DFT (PBEsol) predicts that HfZrVN<sub>3</sub> in #186 (remark: without LO-TO splitting) has a highest zone-center phonon of 676 cm⁻¹.
optB88-vdW predicts that γ′-TiNi<sub>3</sub> (remark: without LO-TO splitting) has a highest zone-center phonon of 266 cm⁻¹.
DFT (r2SCAN) gives La3Y3Bi3Te2Se in Cm (at 2 GPa) (remark: without LO-TO splitting) a highest zone-center phonon of 165 cm⁻¹.
hybrid DFT (HSE06) predicts that La3GaO in P4/mmm (remark: without LO-TO splitting) has a highest zone-center phonon of 334 cm⁻¹.
DFT (r2SCAN) predicts that TaAsO<sub>5</sub> in #129 (-3.6% [110] uniaxial strain, lateral dimensions fixed) (remark: without LO-TO splitting) has a highest zone-center phonon of 1062 cm⁻¹.
DFT (r2SCAN) gives CuAgHgSnS<sub>4</sub> in #82 (remark: without LO-TO splitting) a highest zone-center phonon of 334 cm⁻¹.
DFT (PBEsol) gives HgZn4Te5 in I-4m2 (remark: without LO-TO splitting) a highest zone-center phonon of 194 cm⁻¹.
MACE-MPA-0 (machine-learned potential) gives Sn<sub>2</sub>Pb<sub>3</sub>Se<sub>2</sub>Te<sub>3</sub> in #160 (uniaxially strained by -2.4% along [1-100]) (remark: without LO-TO splitting) a highest zone-center phonon of 153 cm⁻¹.
LDA+U predicts that Li<sub>2</sub>TiN<sub>2</sub> in #164 (remark: without LO-TO splitting) has a highest zone-center phonon of 700 cm⁻¹.
HSEsol gives Au2Cu in P4/nmm (remark: without LO-TO splitting) a highest zone-center phonon of 212 cm⁻¹.
DFT (r2SCAN) gives InAl<sub>5</sub>N<sub>6</sub> in #157 (remark: without LO-TO splitting) a highest zone-center phonon of 775 cm⁻¹.
DFT (r2SCAN) predicts that Al<sub>5</sub>As<sub>2</sub>Sb<sub>3</sub> in #44 (remark: without LO-TO splitting) has a highest zone-center phonon of 349 cm⁻¹.
DFT (PBEsol) gives CaInVF<sub>6</sub> in #149 (uniaxially strained by -1.5% along [0001]) (remark: without LO-TO splitting) a highest zone-center phonon of 491 cm⁻¹.
DFT (PBEsol) predicts that InGa<sub>2</sub>Sb<sub>3</sub> in #12 (remark: without LO-TO splitting) has a highest zone-center phonon of 232 cm⁻¹.
CHGNet 0.3.0 (machine-learned potential) gives VPbO<sub>2</sub> in #166 (remark: without LO-TO splitting) a highest zone-center phonon of 486 cm⁻¹.
DFT (PBEsol) predicts that Mg2SiO4 in P-3m1 (+3% biaxial strain in the (0001) plane) (remark: without LO-TO splitting) has a highest zone-center phonon of 947 cm⁻¹. Measurements on unstrained Mg2SiO4 (Fd-3m) find a highest zone-centre phonon of 834 cm⁻¹ (Raman).